First-principles data

formula; space group; method; result; experimental value
Li2Si2O5; Aea2; DFT (r2SCAN); mean atomic volume 11 A^3/atom; Li2Si2O5 (Ccc2): volume 11.23 Å³/atom (293 K, diffraction)
FeOCl·2H2O; Cmc21; r²SCAN+rVV10; mean atomic volume 10 A^3/atom; -
CaAg2O4; I41/a; DFT (r2SCAN); computed Eg (direct) 1.43 eV; -
Zr3TaMoC5; R3m, no. 160; DFT (r2SCAN); magnetic moment 0.0 μB per atom; -
ReFeSi; Cmcm, no. 63; DFT (r2SCAN); mean atomic volume 12 A^3/atom; -
Y4NiMn3O12; P-1, no. 2; r²SCAN+U; computed Eg (direct) 0.62 eV; -
Cs2PbCuCl6; I4/mmm, no. 139; hybrid DFT (HSE06); computed energy band gap 0.5 eV; -
Cs2LiInF6; P6_3mc, no. 186; DFT (r2SCAN); mean atomic volume 17 A^3/atom; -